Computed values

Crystal & Symmetry & Case & Functional & Result & measured \\
\hline
Ge1 Si3 V2 W2 & Pm, No. 6 & on the lattice of W2Ti2Si3Ge & HISS & near-Fermi-level density of states (DOS, window half-width ≈ 0.2 eV) 0.448 states/eV per atom & - \\
GaAl2Bi3 & Imm2 & - & r²SCAN & E$_{f}$ -0.01 eV atom⁻¹ & - \\
wurtzite CdTe & - & - & WC & calculated bandgap energy 0.56 eV & CdTe (wurtzite, P63mc): band gap 1.53 eV (nanostructure, micro-photoluminescence) \\
ZnCuSnSiAs4 & I-4 & - & LDA & volume per atom 21.9 A^3/atom & - \\